Calculated properties

Q: What does DFT-r2SCAN give for FeNd3O6 in Cmc21?
A: The formation enthalpy is -3.2 eV/atom.

Task: estimate the DFT-r2SCAN result for the (01-12) surface of Li2BaMg(PO4)2 in P-3.
Answer: surface formation energy 0.8 J/m²

Task: estimate the DFT-r2SCAN result for a (221) slab of RhTa3 in Pm-3n.
Answer: vacuum work function 4.0 eV

Task: estimate the the study of a defect in HSE06 (on r²SCAN+rVV10's structures) result for I-site Te (TeI) in Bi2Br3Cs3I6 in P-3m1.
Answer: depth of the defect donor level from the conduction band edge (HSE06 hybrid functional) 1.29 eV, defect acceptor ionization energy EA − EV calculated with HSE06 1.24 eV and ionisation energy of the defect's deepest level with respect to the nearer band edge (HSE06) 1.24 eV

Q: What does r²SCAN+rVV10 give for wurtz-stannite Cu2MgS4Si?
A: The calculated Eg^dir is 2.23 eV.
As measured, it has an optical gap of 3.2 eV (at an unstated temperature, by diffuse reflectance).

Q: What does r²SCAN+rVV10 give for TiCrC2 in R-3m?
A: The atomic volume is 9 Å³ per atom.

Task: estimate the DFT-r2SCAN result for Gd2GeO5 in P21/c.
Answer: density 7.10 g/cm^3, energy relative to the most stable decomposition products -5 meV/atom and energy of cohesion 6.36 eV/atom
Experimentally, it has a density of 7.07 g/cm³.

Task: estimate the DFT-r2SCAN result for OsPTi in P-62m.
Answer: formation enthalpy -0.9 eV/atom

Task: estimate the the study of doping limits (r²SCAN, against HSE06's band edges) result for As2O2Sr2Zn3 in I4/mmm.
Answer: n-type dopability limit below the conduction-band minimum (CBM) 0.40 eV and p-type pinning energy relative to the VBM 0.05 eV

Q: What does r²SCAN+DMFT at 600 K with a fixed double counting give for HfCoGe in Pnma (double counting: fixed, kelvin: 600)?
A: The relative DMFT spectral weight of the magnetic ions at the poorer gap edge (taken as 0 for no gap or a gap set by a wide band) is 0.00 %.

Task: estimate the DFT-r2SCAN result for a (21-30) slab of MgNiSc in P-62m (non-spin-polarized).
Answer: surface formation energy 1.3 J/m²

Q: What does HSEsol give for CaSb2Te4 in R-3m?
A: The calculated band-gap energy is 0.8 eV.

Task: estimate the r²SCAN+rVV10 result for BiGaO6Te in P-31c.
Answer: atomic volume 13 Å³ per atom

Task: estimate the DFT-r2SCAN result for a (101) slab of BLa2Pt4 in C2/m.
Answer: vacuum work function 3.2 eV

Task: estimate the r²SCAN0 result for BiGa7Rh8F48 in R-3.
Answer: magnetic moment per atom 0.0 μB per atom

Task: estimate the r²SCAN+rVV10 result for orthorhombic CdP2.
Answer: atomic volume 23 Å³ per atom
Measurements on it find a volume of 23.07 Å³/atom (diffraction).

Q: What does DFT-r2SCAN give for Au9Ge2NO11 in P1?
A: The magnetic moment per atom is 0.0 μB per atom.

Task: estimate the r²SCAN+D4 result for ordered HfSe1.5S1.5 in Pm.
Answer: work function difference ΔΦ between the two faces of a free-standing layer 0.13 eV

Q: What does DFT-HSE06 give for columbite FeNb2O6 (remark: the magnetic order is undecided)?
A: The magnetic moment per atom is 0.4 μB per atom.

Task: estimate the DFT-r2SCAN result for a (110) slab of Mg2Pt in I4/mcm.
Answer: vacuum work function 3.5 eV

Task: estimate the DFT-PBEsol result for Hf4NiGa in P4/mcc.
Answer: atomic volume 18 Å³ per atom

Q: What does DFT-r2SCAN give for interstitial Cl in HfZrN2 in R-3m (remark: with one N atom pushed out of its site, with the framework broken)?
A: The Cl binding energy (one added atom) is -6.45 eV.

Task: estimate the r²SCAN+rVV10 result for ordered Mg0.25Cd0.75Se in I-42m (face: (0 0 1)).
Answer: contribution of {001} to the surface area of the equilibrium crystal shape (ECS) 3 %

Task: estimate the G0W0 with spin-orbit coupling result for HgRh2S4 in Fd-3m.
Answer: calculated band-gap energy 1.3 eV

Task: estimate the DFT-PBEsol result for the (103) surface of Re2Al in I4/mmm.
Answer: vacuum work function 5.1 eV

Q: What does DFT-r2SCAN give for CoPt2V in P4/mmm?
A: The magnetic moment per atom is 0.0 μB per atom.

Q: What does DFT-r2SCAN give for Cu2GeTe4Zn in I-42m?
A: The B0 is 54 GPa.

Task: estimate the a fit to the RPA's screening (on r²SCAN's bands) result for β-AlF3.
Answer: range-separation parameter of the model dielectric function 1.46 Å⁻¹

Q: What does r²SCAN+rVV10 give for AuCdNa14 in P4/mmm?
A: The atomic volume is 31 Å³ per atom.

Q: What does r²SCAN+rVV10 give for a (112) slab of SiZr2 in I4/mcm?
A: The vacuum work function is 3.4 eV.

Q: What does DFT-r2SCAN give for NbSiTi in Fmmm?
A: The mean E_vac for a set of vacancies is 2.91 eV.

Q: What does DFT-r2SCAN give for CdGdNi2 in Pmma (remark: the magnetic order is undecided)?
A: The maximum local magnetic moment is 7.04 μB, the saturation magnetization is 1.18 T, the magnitude of the spin polarization at the Fermi level is 18 % and the energy of the lowest non-ferromagnetic order relative to the ferromagnetic state is 1 meV per magnetic atom.